First-principles data

rhombohedral SiGe [R3̄m] by PET-OMAD-S (machine-learned potential) -> bulk modulus 76 GPa
zincblende BP by WC -> bulk modulus 170 GPa [experiment: bulk modulus 172 GPa]
monoclinic TiWSi₂ [Pm] by PET-MAD-S 1.6 (machine-learned potential) (remark: doubtful: it relaxed to a cell whose proportions differ from the given one's by over 8%) -> bulk modulus 181 GPa
wurtzite GaN [P6₃mc] by DFT-LDA -> bulk modulus 199 GPa [experiment: bulk modulus 187 GPa (wurtzite, high-pressure X-ray diffraction)]